{"compound": "CSi₃", "space_group": "No. 160", "method": "DFT (PBEsol)", "average volume per atom [Å³/atom]": 14.3}
{"compound": "MgTe", "space_group": "F-43m", "lab value": "MgTe (P63mc): volume = 32.42 Å³/atom (diffraction)", "method": "r2SCAN meta-GGA", "average volume per atom [Å³/atom]": 33.8}
{"compound": "In₄AsP₃", "space_group": "No. 221", "system": "-1% uniaxial strain parallel to [110]", "method": "PET-OMat-S (machine-learned potential)", "average volume per atom [Å³/atom]": 21.7}
{"compound": "NbSn2", "space_group": "I4/mmm", "lab value": "NbSn2 (Fddd): volume = 22.12 Å³/atom (diffraction)", "method": "PET-OMAD-S (machine-learned potential)", "average volume per atom [Å³/atom]": 20.3}
{"compound": "Y2ScInN4", "space_group": "Pmm2", "method": "r2SCAN meta-GGA", "average volume per atom [Å³/atom]": 13.4}
{"compound": "Ba₄Hf₃TiO₁₂ (barium hafnium titanium oxide)", "space_group": "No. 38", "method": "AM05", "average volume per atom [Å³/atom]": 14.0}
{"compound": "SrNaN (strontium sodium nitride)", "space_group": "No. 107", "method": "DFT (PBEsol)", "average volume per atom [Å³/atom]": 17.2}
{"compound": "fluorite-type PtSn2", "space_group": "Fm-3m", "system": "+1.2% biaxial strain in the (110) plane", "lab value": "unstrained PtSn2 (Fm-3m): volume = 22.25 Å³/atom (diffraction)", "method": "optB88-vdW", "average volume per atom [Å³/atom]": 24.7}
{"compound": "TaNb2RuN4", "space_group": "P3m1", "method": "DFT (PBEsol)", "average volume per atom [Å³/atom]": 10.6}
{"compound": "LiLa2AuO2Se2", "space_group": "P-4m2", "method": "MACE-MPA-0 (machine-learned potential)", "average volume per atom [Å³/atom]": 19.4}
{"compound": "GeSi5", "space_group": "P2/m", "method": "DFT-LDA", "average volume per atom [Å³/atom]": 20.1}
{"compound": "NaCd2InSe2S2", "space_group": "Fmm2", "method": "r2SCAN meta-GGA", "average volume per atom [Å³/atom]": 27.7}
{"compound": "MoW2Rh5", "space_group": "Amm2", "method": "MACE-MPA-0 (machine-learned potential)", "average volume per atom [Å³/atom]": 14.6}
{"compound": "body-centered tetragonal ZnO", "system": "+0.8% uniaxial strain parallel to [001]", "lab value": "unstrained ZnO (P63mc): volume = 11.90 Å³/atom (298 K, diffraction)", "method": "DFT (PBEsol)", "average volume per atom [Å³/atom]": 12.3}
{"compound": "Au₅Cu intermetallic", "space_group": "No. 123", "method": "DFT (PBEsol)", "average volume per atom [Å³/atom]": 16.1}
{"compound": "Pt3O8", "space_group": "R-3", "method": "DFT (PBEsol)", "average volume per atom [Å³/atom]": 10.5}
{"compound": "Ga₂O₃ (gallium oxide)", "space_group": "No. 62", "lab value": "Ga2O3 (C2/m): volume = 10.44 Å³/atom (273 K, diffraction)", "method": "DFT (PBEsol)", "remark": "doubtful: the cells may differ in a second way, such as a distortion that only some of them made, so their differences needn't come from the stated change", "average volume per atom [Å³/atom]": 11.8}
{"compound": "ZrNb intermetallic", "space_group": "No. 221", "method": "r2SCAN meta-GGA", "average volume per atom [Å³/atom]": 20.2}
{"compound": "zinc-blende SiGe", "space_group": "No. 216", "system": "+2.4% uniaxial strain parallel to [001]", "method": "DFT-LDA", "average volume per atom [Å³/atom]": 21.0}
{"compound": "MgCdGe2As4", "space_group": "I-4", "system": "-1% uniaxial strain along [100]", "method": "DFT (PBEsol)", "average volume per atom [Å³/atom]": 24.7}
{"compound": "SnSrSSe", "space_group": "No. 123", "method": "MS0", "average volume per atom [Å³/atom]": 27.9}
{"compound": "thortveitite-type In₂Si₂O₇", "lab value": "volume = 11.89 Å³/atom (300 K, diffraction)", "method": "DFT-LDA", "average volume per atom [Å³/atom]": 11.7}
{"compound": "Hf₂CuAl intermetallic", "space_group": "No. 47", "method": "BEEF-vdW", "average volume per atom [Å³/atom]": 18.0}
{"compound": "rock-salt TiN", "system": "(111) biaxial strain, ε = +1.2%", "lab value": "unstrained TiN (Fm-3m): volume = 9.51 Å³/atom (diffraction)", "method": "MACE-MPA-0 (machine-learned potential)", "average volume per atom [Å³/atom]": 9.7}
{"compound": "CdCN₂", "space_group": "No. 166", "system": "(112̄0) biaxial strain, ε = -1.5%", "lab value": "unstrained CdCN2 (R-3m): volume = 13.10 Å³/atom (diffraction)", "method": "r2SCAN meta-GGA", "average volume per atom [Å³/atom]": 13.2}
{"compound": "Ti2InN", "space_group": "P63/mmc", "method": "optB86b-vdW", "average volume per atom [Å³/atom]": 14.3}
{"compound": "MgTiAuCu", "space_group": "F-43m", "method": "TM", "average volume per atom [Å³/atom]": 15.6}
{"compound": "SrNiF6", "space_group": "R-3m", "system": "-3% biaxial strain in the (11-20) plane", "lab value": "unstrained SrNiF6 (R-3m): volume = 12.02 Å³/atom (diffraction)", "method": "MACE-MPA-0+D3(BJ) (machine-learned potential)", "average volume per atom [Å³/atom]": 12.4}
{"compound": "Na₃TeO₄Cl", "space_group": "No. 215", "method": "MACE-MPA-0 (machine-learned potential)", "average volume per atom [Å³/atom]": 18.3}
{"compound": "Cd2Zr3O8", "space_group": "C2/m", "method": "DFT (PBEsol)", "average volume per atom [Å³/atom]": 14.0}
{"compound": "RbIBr₂", "space_group": "No. 194", "method": "DFT (PBEsol)", "average volume per atom [Å³/atom]": 53.1}
{"compound": "YLu₃Zr₂P₆ (yttrium lutetium zirconium phosphide)", "space_group": "No. 38", "system": "(010) biaxial strain, ε = -0.75%", "method": "PET-OMAD-S (machine-learned potential)", "average volume per atom [Å³/atom]": 19.3}